Simulation summary

Li3Cu2Al5S10 (P21, monoclinic)
functional: r²SCAN, without spin-orbit coupling, over all directions
me*: 0.36 m0

MnCoPtGe (110) (F-43m, cubic), slab: large
functional: r2SCAN
r²SCAN adsorption energy of O: -0.11 eV

CdAlSbTe (R3m, rhombohedral)
functional: HSE06+D3
magnetization M: 0.0 Bohr magnetons per atom

La18InSn4VO36 (P3, trigonal)
functional: HSE06
calculated bandgap energy: 1.4 eV

Cu3Al (Pmmn), (121) surface
functional: r²SCAN+rVV10
specific surface energy: 1.9 J/m²

Sr23O22(O2)2 (Pmmm)
functional: r2SCAN
theoretical density: 4.73 g/cm3
E_hull (compound itself excluded from the hull): 52 meV per atom
cohesive energy of the solid: 5.11 eV/atom
electronic density of states at the Fermi level N(EF): 0.23 per eV per atom

SrMg2AlN3 (Pnnm), (111) surface
functional: r2SCAN
remark: may be polar
specific surface energy: 1.3 J/m²

Ni4Mn3ScTi8O24 (R3, rhombohedral)
functional: r2SCAN
ΔHf: -2.7 eV/atom

LiTlCa2O4 (I4/mmm)
functional: HSE06
calculated bandgap energy: 0.6 eV

MgTi2O2(PO4)2 (P21/c, monoclinic)
functional: HSE06
calculated bandgap energy: 5.1 eV
measured: band gap = 3.37 eV (powder, diffuse reflectance)

CuGe2BP4 (I-4, tetragonal), H_i
functional: r²SCAN+rVV10, against HSE06's band edges
donor energy level below the bottom of the conduction band: 0.26 eV
energy of the defect's acceptor level (E_VBM = 0): 0.51 eV
depth of the defect's deepest level from the nearer band edge: 0.26 eV
E_f(H_i⁺, EF = E_VBM): 1.56 eV

NiSn (P63/mmc, hexagonal)
functional: r2SCAN
root-mean-square Fermi speed ⟨v_F²⟩^(1/2): 8.20 10⁵ m/s
a-axis plasma energy ħω_p: 7.77 eV
ωp,b: 7.77 eV
ωp,c: 5.12 eV

Pt2SbP7F24 (R3m, rhombohedral)
functional: HSE06+D3
magnetization M: 0.0 Bohr magnetons per atom

V2O3(SO4)2 (R32, rhombohedral)
functional: r²SCAN+rVV10
theoretical density: 3.29 g/cm3
cohesive energy of the solid: 4.99 eV/atom

BaSnN2 (Cmce, orthorhombic)
functional: HSE06
calculated bandgap energy: 1.9 eV

Ho5Th3Os2Al2 (F-43m)
functional: r2SCAN
modulus of rigidity (G): 25.3 GPa
E-modulus: 68.2 GPa

ThTi2O6 (thorium titanate) (P-31m, trigonal)
functional: r2SCAN
theoretical density: 6.23 g/cm3
E_hull (compound itself excluded from the hull): 13 meV per atom
cohesive energy of the solid: 7.20 eV/atom
measured: ThTi2O6 (C2/m): density = 6.08 g/cm³ (synthetic, solid-state reaction at 1610 C, X-ray diffraction)

Zr3NbCu8Si8 (P4/mmm, tetragonal)
functional: r2SCAN
ΔHf: -0.4 eV/atom

ThRu3 (Cmcm)
functional: PBEsol
mean atomic volume: 17 Å³/atom

Be2AlCN (P63/mmc, hexagonal)
functional: HSE06
calculated bandgap energy: 3.0 eV

KBa2Mo2ReO12 (C2/c, monoclinic)
functional: r2SCAN
B0: 47 GPa

YAlBr6 (P-1)
functional: r2SCAN
B0: 6 GPa

Sr4Cd2As2Se3 (P63/mmc, hexagonal)
functional: r²SCAN+rVV10
theoretical density: 5.14 g/cm3
E_hull (compound itself excluded from the hull): 21 meV per atom
cohesive energy of the solid: 3.88 eV/atom

MgZn8GeF20 (C2/m, monoclinic)
functional: HSE06
mean atomic volume: 12 Å³/atom

Ni2GaAl (110) (Fm-3m, cubic), sites: 2
functional: RPA, on RPBE's structures
CO adsorption energy E_ads calculated within the random-phase approximation (RPA): -0.80 eV

V2O5 (P4mm), (101) surface
functional: r2SCAN
specific surface energy: 0.3 J/m²

Mg2ZnTe3 (Cmc21, orthorhombic)
functional: HSE06
calculated bandgap energy: 3.0 eV

NaTaWSi4As2P6 (Pmma, orthorhombic)
functional: r2SCAN
mean atomic volume: 20 Å³/atom

Zr3Ru12AlC4 (Cmmm, orthorhombic)
functional: r2SCAN
magnetization M: 0.0 Bohr magnetons per atom

Zr3Ru2OsB3 (111) (Amm2, orthorhombic)
functional: r2SCAN
specific surface energy: 3.0 J/m²

Ca3Mg2As2Te2 (R-3m, rhombohedral)
functional: HSE06
calculated bandgap energy: 2.0 eV

MgP2 (Pna21, orthorhombic)
functional: r2SCAN
ΔHf: -0.5 eV/atom